TiPtSSe3 (P3m1) by rVV10 -> V/N 21.7 Å^3/atom
tetragonal Rb2CdF2Cl2 (I4/mmm) by SevenNet-0 (machine-learned potential) (remark: without LO-TO splitting) -> highest-frequency Γ mode without LO–TO splitting 293 cm^-1
monoclinic Mo3S5Te (Cm) by rVV10 -> lowest zone-centre optic mode frequency (negative when imaginary) 131.9 cm^-1
tetragonal CaLa2SnN (P4/mmm) by rev-vdW-DF2 -> N(E) within ~0.2 eV of E_F 0.429 states/eV per atom
Ga2AsSb (Pmm2), on the lattice of Al2AsSb by r²SCAN (remark: doubtful: the gap is so narrow that the bands may be crossed or inverted) -> computed band gap 0.03 eV; vs experiment: unstrained GaAs0.5Sb0.5 (alloy, F-43m): band gap 0.81 eV
tetragonal NiPdAu2Sn8 (I4/mmm) by MS-B86bl -> V/N 23.2 Å^3/atom
tetragonal Sc4Zr (I4/m) by HSE -> bulk modulus B 61 GPa
Hf3TiRh4P4 (P-43m) by GGA-PBEsol (remark: doubtful) -> orientationally averaged electronic relative permittivity ε_r,∞ 16.35, zero-frequency electronic refractive index (directional average) 4.044
Rb2InBiBr4Cl2 (P1) by GGA-PBEsol -> harmonic mean of the directional hole effective masses 0.195 mₑ, modulus of rigidity (Hill average) 4.80 GPa, VRH Young's modulus 13.02 GPa, highest zone-center phonon frequency of the computed cell 214.6 cm^-1, mixing energy relative to Rb2InBiCl6 and Rb2InBiBr6 in the R3 structure 0.790 meV atom⁻¹, Poisson's ratio (Voigt–Reuss–Hill average) 0.357
rhombohedral Li2MgZnH6 (R3) by HISS -> harmonic mean of the directional hole effective masses 1.783 mₑ, modulus of rigidity (Hill average) 31.03 GPa, VRH Young's modulus 76.19 GPa, highest zone-center phonon frequency of the computed cell 1510 cm^-1, Poisson's ratio (Voigt–Reuss–Hill average) 0.228, v_L (polycrystal) 6.540 km/s
BaCuP (I41md) by GGA-PBEsol -> computed smallest direct gap 0.232 eV
monoclinic Ga2AlInN2As2 (Pm) by PET-OMAD-S (machine-learned potential) -> modulus of rigidity (Hill average) 49.46 GPa, VRH Young's modulus 127.2 GPa, highest zone-center phonon frequency of the computed cell 629.1 cm^-1, mixing energy relative to GaAlNAs and GaInNAs in the Pmn21 structure 9.314 meV atom⁻¹, Poisson's ratio (Voigt–Reuss–Hill average) 0.285, Vickers hardness (empirical model) 7.469 GPa
monoclinic SrCaSn2Te4 (P2/m) by HSE -> harmonic mean of the directional hole effective masses 0.300 mₑ
tetragonal VPd2Zn (P4/mmm) by GGA-PBEsol -> N(E) within ~0.2 eV of E_F 0.617 states/eV per atom, Fermi-surface average of v_F 4.159 10⁵ m/s, modulus of rigidity (Hill average) 86.56 GPa, VRH Young's modulus 225.7 GPa, single-crystal elastic constant C11 347.6 GPa, single-crystal elastic constant C12 81.41 GPa
HgNi (Pm-3m) by r²SCAN -> volumetric mass density 14.31 g/cm³, ⟨d_NN⟩ 2.694 angstrom, unit cell dimension a 3.110 angstrom, mean distance between the mercury site and the 8 closest atoms 2.694 angstrom; vs experiment: HgNi (AuCu (L1_0) type, P4/mmm): density 15.4 g/cm³ (X-ray density, X-ray diffraction)
tetragonal InBSb2 (P-4m2), uniaxially strained by -2% along [100] by GGA-PBEsol -> N(E) within ~0.2 eV of E_F 0.158 states/eV per atom, energy relative to the unstrained structure 1.505 meV atom⁻¹, axial stress under uniaxial loading (tensile positive) -1.013 GPa
trigonal Ta2NbSiC4 (P3m1) by DFT-LDA -> N(E) within ~0.2 eV of E_F 0.481 states/eV per atom
WGa2 (R-3m) by optB88-vdW -> N(E) within ~0.2 eV of E_F 0.645 states/eV per atom
rhombohedral Ca2AgO6I (R3), uniaxially strained by +1.5% along [1-100] by MACE-MPA-0+D3(BJ) (machine-learned potential) -> V/N 14.3 Å^3/atom
tetragonal Mg2HgBe2S5 (I-4m2), pressure: 1.5 GPa by HSEsol -> computed smallest direct gap 3.069 eV
orthorhombic La2YNi2 (Cmmm) by GGA-PBEsol -> lowest zone-centre optic mode frequency (negative when imaginary) 68.62 cm^-1, electron-phonon interaction constant lambda 0.428, electronic mean free path at T = 300 K 3.888 nm
tetragonal KAgC2 (P4/mmm), -1.5% (110) biaxial strain by DFT-LDA (remark: without LO-TO splitting) -> highest-frequency Γ mode without LO–TO splitting 2061 cm^-1; vs experiment: unstrained KAgC2 (P4/mmm): highest zone-centre phonon 1963 cm⁻¹ (Raman)
tetragonal Ti3Rh2Ag (P4/mmm) by TM (remark: doubtful) -> N(E) within ~0.2 eV of E_F 1.036 states/eV per atom
orthorhombic PdAg2Ga (Fmmm) by PET-OMat-S (machine-learned potential) -> formation enthalpy -0.21 eV per atom
FeB-type TiSi (Pnma), +0.5% (001) biaxial strain by r²SCAN -> V/N 14.8 Å^3/atom
monoclinic FeAsTe (P2_1/c), [010] axis strained by -3%, remaining dimensions unchanged by HSE -> lowest zone-centre optic mode frequency (negative when imaginary) 109.6 cm^-1
rhombohedral CdAlPSe (R3m), lattice fixed to that of ZnAlPSe by r²SCAN -> ⟨d_NN⟩ 2.353 angstrom, mean distance between the cadmium site and the 4 closest atoms 2.506 angstrom
rhombohedral KAsF6 (R-3), [0001] axis strained by +3%, remaining dimensions unchanged by GGA-PBEsol -> lowest zone-centre optic mode frequency (negative when imaginary) 25.35 cm^-1, orientationally averaged electronic relative permittivity ε_r,∞ 1.965, zero-frequency electronic refractive index (directional average) 1.402, optical birefringence (extraordinary minus ordinary) 0.011
tetragonal In2GaF5 (I4mm), [110] axis strained by +2%, remaining dimensions unchanged by GW (G0W0@r2SCAN) -> computed smallest direct gap 5.038 eV
tetragonal Au2AgSb2Sn (P-4m2) by PET-OMat-S (machine-learned potential) -> bulk modulus B 69 GPa
TiRuNiAl (F-43m) by GGA-PBEsol -> formation enthalpy -0.68 eV per atom
tetragonal In4GeS3 (I4/mmm), [100] axis strained by +2%, remaining dimensions unchanged by HSE12 -> computed band gap 0.00 eV